- Ruddlesden-Popper distrontium titanate in I4/mmm, sheared by +1.5% between the [110] and [001] axes: DFT-HSE06 mean distance to the nearest neighbour 2.106 Å, shortest distance from Ti to its first shell of neighbours 1.942 Å, longest distance from Ti to its first shell of neighbours 1.976 Å
- MnIr2 in C2/m: DFT-HSE06 (remark: not the ground state; doubtful) computed band gap 0.0 eV
- NpN (neptunium mononitride) in Fm-3m: DFT-r2SCAN net moment 1.8 μB per atom [lab value: saturation moment per atom 0.7 μB (NaCl type, extrapolated to 0 K)]
- C4F6 in R-3m: rVV10 (remark: without LO-TO splitting) top optical phonon 2317 cm⁻¹
- FeGaAl in I4mm, at 2 GPa: DFT-HSE06 computed smallest direct gap 1.515 eV
- Ag2AuIn in P4/mmm, on the lattice of Ni2AuIn: DFT-PBEsol bulk modulus 350 GPa
- In2Cu2BiSb in P-4m2, under an applied pressure of 2 GPa: MS-B86bl (remark: doubtful: the k-mesh, or the interpolation on it, may be too coarse) density of states within about 0.2 eV of the Fermi level 0.492 states/eV per atom
- C8H6N2S6 in P21/c, under an applied pressure of 1 GPa: DFT-r2SCAN hole mass (harmonic mean over directions) 0.985 m_e
- SnZnSSe in P63mc: vdW-DF-C09 (remark: doubtful) hole mass (harmonic mean over directions) 0.495 m_e
- CdGeAs2 (cadmium germanium diarsenide) in P-4m2, in the ZnGeAs2 lattice: DFT-r2SCAN density of states within about 0.2 eV of the Fermi level 0.066 states/eV per atom
- C14H12O8S4 in P-1, (001) plane strained biaxially by +1%: HSE06+D3 volume 12 Å³ per atom [lab value: unstrained C14H12O8S4 (P-1): volume 11.43 Å³/atom (100 K, diffraction)]
- Zr2FeIr2CoAl2 in P-4m2, +1.5% uniaxial strain along [001], other dimensions held: DFT-r2SCAN (remark: doubtful: the cells may be in different spin or electronic states, so their differences needn't come from the stated change) density of states within about 0.2 eV of the Fermi level 0.343 states/eV per atom, spin polarisation near the Fermi level 7.00 %, largest spin moment on one atom 1.427 μB, energy relative to the unstrained cell 2.600 meV/atom, uniaxial stress, positive in tension 2.916 GPa
- MnIr2Sn in Fm-3m: DFT-PBEsol volume 15 Å³ per atom
- Nb7Ni in R-3m: SevenNet-l3i5 (machine-learned potential) (remark: without LO-TO splitting) top optical phonon 231 cm⁻¹
- In2NbSbO8 in P2: DFT (LDA) energy of formation -2.3 eV per atom
- Y3ScAl4O12 in Pm: DFT-HSE06 elastic Debye temperature 760.1 K
- brannerite-type ZnV2O6 in C2/m: rSCAN computed smallest direct gap 2.492 eV [lab value: smallest direct gap 2.6 eV (powder, diffuse reflectance)]
- Ta3W2 in C2/m: DFT-PBEsol bulk modulus 250 GPa [lab value: Ta0.6W0.4 (alloy, Im-3m): bulk modulus 237.9 GPa (298 K, ultrasonic pulse superposition)]
- Zr3Se in Cmcm, +3% uniaxial strain along [010]: DFT-r2SCAN longest distance from Se to its first shell of neighbours 3.049 Å, mean transverse strain -0.792 %
- C17H10FN3O2 in P-1, under an applied pressure of 4.5 GPa: PET-OMat-S+D3(BJ) (machine-learned potential) lowest optical phonon at the zone centre (negative if imaginary) 44.99 cm⁻¹
- TiHfMn4 in P-3m1: SevenNet-0 (machine-learned potential) elastic constant C44 24.80 GPa, Poisson's ratio (Hill average) 0.417, longitudinal speed of sound in a polycrystal 4.961 km/s, transverse speed of sound in a polycrystal 1.872 km/s, elastic Debye temperature 265.9 K
- Pt3Pd2In in Fddd, under an applied pressure of 5 GPa: DFT-r2SCAN density of states within about 0.4 eV of the Fermi level 0.776 states/eV per atom
- FeAg2ZnO4 in P2/m, spiral magnetic structure, 120° turn angle: DFT-PBEsol mean distance to the nearest neighbour 1.946 Å
- NaZn4As3 in R-3m: DFT-PBEsol lattice constant a 4.120 Å, lattice constant c 32.54 Å, density 5.303 g/cm³, mean distance to the nearest neighbour 2.539 Å [lab value: a = 4.169, c = 32.86 Å (200 K, diffraction)]
- H4Pb2CuO4Br2 in P4mm: DFT-HSE06 largest spin moment on one atom 0.736 μB, median energy of the optical transitions 9.467 eV
- TaNiSi2 in Cmcm: DFT-HSE06 density of states within about 0.2 eV of the Fermi level 0.361 states/eV per atom
- Al (aluminium) in P6/mmm: rSCAN density of states within about 0.2 eV of the Fermi level 0.481 states/eV per atom
- Hf2SnV2Se10 in P-3m1: DFT (LDA) (remark: doubtful: it includes the strain energy of another functional's geometry) energy of formation -0.8 eV per atom
- Co2RuAl4 in R3m: DFT-HSE06 (remark: doubtful: it includes the strain energy of another functional's geometry) energy of formation -0.2 eV per atom
- ZrNbGe in P4/nmm: DFT-r2SCAN volume 19 Å³ per atom
- tetragonal caesium perrhenate in I41/amd: MACE-MPA-0 (machine-learned potential) energy of formation -2.1 eV per atom [lab value: CsReO4 (Pnma): formation enthalpy -1076 kJ/mol (298 K)]
- SrV2MoO8 in C2/m, (010) plane strained biaxially by -0.75%: DFT-PBEsol net moment 0.1 μB per atom